Computed values

Compound; Space group; Case; Theory; Remark; Result; experimental value
Hg₃SeTe₂; P3m1; bismuth substituting for selenium, 1 out of 4; DFT-LDA; -; "unit-cell parameter a 4.507 Å; c-axis lattice parameter 11.03 Å; avg. dopant–NN distance (4 neighbors) 2.785 Å; volumetric strain based on volume per atom 1.776 %"; -
rucklidgeite (PbBi₂Te₄); -; -; rev-vdW-DF2; -; "unit-cell parameter a 4.469 Å; c-axis lattice parameter 42.15 Å"; a = 4.436 Å (trigonal)
hP12-WB₂; P6₃/mmc; -; DFT (PBE); -; "unit-cell parameter a 3.019 Å; c-axis lattice parameter 14.06 Å"; a = 2.984, c = 13.886 Å (polycrystal, powder XRD)
Ga3AlAs2Sb2; P3m1; -; DFT-LDA; -; "unit-cell parameter a 4.119 Å; c-axis lattice parameter 13.57 Å"; -
BaPCl; Cc; sulfur substituting for chlorine, doped with 25% sulfur, biaxially strained by -3% in the ordered crystal's own (001) plane; DFT (PBEsol); -; "unit-cell parameter a 8.905 Å; unit-cell edge length b 4.596 Å; average nearest-neighbor distance at the doped site 2.103 Å; volumetric strain based on volume per atom 0.420 %"; -
A15 Nb3Sn; Pm-3n; Zn substituting for Sn, 12.5% Zn; r2SCAN meta-GGA; -; "unit-cell parameter a 5.284 Å; avg. dopant–NN distance (12 neighbors) 2.896 Å; volumetric strain based on volume per atom -1.054 %"; -
InN; F-43m; -; DFT (PBE); -; unit-cell parameter a 5.033 Å; a = 4.98 Å (cubic, 300 K)
rock-salt CrN; Fm-3m; -; DFT (PBEsol); not the ground state; unit-cell parameter a 4.053 Å; a = 4.149 Å (face centred cubic)